DFT results

Formula, Symmetry, System, Method, Remark, Computed Eg (direct) [eV], lab value
ordered In₀.₂₅Al₀.₂₅Ga₀.₅P(010), Cm, 9.9 Å thick film, DFT-PBEsol, -, 1.667, -
AlGaO₃(0001), R-3, 4.5 Å thick film, PBE+D3, -, 2.713, "AlGaO3 (alloy, R-3c): band gap 6.45 eV (film, XPS energy-loss onset)"
zinc silicon nitride(11-20), R3m, 9.2 Å thick film, GLLB-SC, -, 2.737, -
lead sulphide, -, "(110)-oriented slab, ~8 Å thick", DFT (LDA), -, 1.294, -
In₃NAs₂(11-20), P3m1, 8.1 Å thick film, DFT-PBE, -, 0.595, -
WSSe, R3m, -, DFT-HSE06, -, 2.290, "WSSe (alloy, P63/mmc): optical gap 1.77 eV (1 layer, micro-photoluminescence peak)"
In3Al2P4Sb, Cm, -, DFT-PBEsol, -, 0.369, -
ordered Sr₀.₅Ca₀.₅Te(110), P4/mmm, 16.2 Å thick film, DFT (LDA), -, 1.679, -
ordered Ga₀.₅Al₀.₅N(11-20), P3m1, 9.4 Å thick film, HSE06@PBE, -, 3.642, -
Ge2Sn, P-3m1, "(11-20) surface, 6.4 Å film, hydrogen-capped", DFT-PBE, -, 1.012, -
ordered InTe₀.₂₅Se₀.₂₅S₀.₅, Pm, "two-dimensional structure, 1 monolayer", DFT (LDA), -, 1.062, -
zinc-blende gallium antimonide(110), F-43m, 12.8 Å thick film, SCAN, -, 0.817, "bulk GaSb (sphalerite, F-43m): band gap 0.68 eV (298 K)"
ZnHgCdSe₃(11-20), P3m1, 8.4 Å thick film, DFT-HSE06, -, 2.051, -
SnO2, P3221, "(0001) surface, 8.4 Å film", r2SCAN+rVV10, -, 2.354, bulk SnO2 (P42/mnm): band gap 3.5 eV (approximate)
ordered In₀.₇₅Ga₀.₂₅P(010), Cm, 4.1 Å thick film, HSE06@PBE, -, 2.718, "In0.75Ga0.25P (P63mc): band gap 1.6 eV (nanostructure, 10 K, photoluminescence assigned to band-to-band emission)"
sodium carbide(110), I4₁/acd, 9.5 Å thick film, PBE0@PBE, -, 5.332, -
chalcopyrite zinc tin phosphide(110), -, 8.0 Å thick film, HSE06@PBE, -, 1.777, "bulk ZnSnP2 (chalcopyrite, I-42d): band gap 1.45 eV"
ordered Hf₀.₅Ti₀.₅O₂(100), I-4m2, 3.9 Å thick film, HSE03, -, 5.324, -
germanium(IV) sulfide-II, -, -, HSE06@PBE, -, 3.665, -
rutile GeO2, P42/mnm, "(100) surface, 11.1 Å film", PBE0@PBE, -, 4.672, "bulk GeO2 (rutile, P42/mnm): band gap 4.68 eV (10 K, optical absorption)"
W2S3Se, P2/m, "sheet, 1 layer", DFT-HSE06, -, 2.380, -
Cd3HgS2Se2, Cm, "(010) surface, 4.3 Å film", GLLB-SC, -, 3.534, -
InZnScO₄(11-20), R3m, 6.8 Å thick film, DFT-PBEsol, -, 1.833, -
ordered InSe₀.₅S₀.₅, R3m, -, PBE+D3(BJ), -, 0.482, -
SiGe, P3m1, "(11-20) surface, 5.9 Å film, hydrogen-capped", HSE06@PBE, -, 2.106, -
CaCd2P2, P-3m1, -, PBE0@PBE, -, 2.200, "band gap 1.58 eV (powder, photoluminescence)"
ordered In₀.₅Ga₀.₅P(11-20), P3m1, 4.0 Å thick film, DFT-PBEsol, -, 1.997, "bulk In0.5Ga0.5P (alloy, F-43m): band gap 1.9 eV (298 K, direct, random alloy (disordered Ga/In))"
ordered Al₀.₇₅Ga₀.₂₅P(010), Cm, 9.6 Å thick film, PBE+D3(BJ), -, 1.995, -
ordered Ga₀.₅Al₀.₅As₀.₅Sb₀.₅(11-20), P3m1, 8.4 Å thick film, HSEsol, -, 2.016, -
tungsten trisulphide, P4/ncc, -, SCAN, -, 1.029, -
ordered In₀.₅Al₀.₅N, Cm, -, HSE06@PBE, -, 2.278, "In0.5Al0.5N (alloy, wurtzite, P63mc): optical gap 2.56 eV (film, sputtered on sapphire, degenerate n-type 10^20-10^21 cm-3, Burstein-Moss shifted)"
BiSbSeTe₂, R3m, -, PBE+D3(BJ), doubtful: the gap is so narrow that the bands may be crossed or inverted, 0.140, -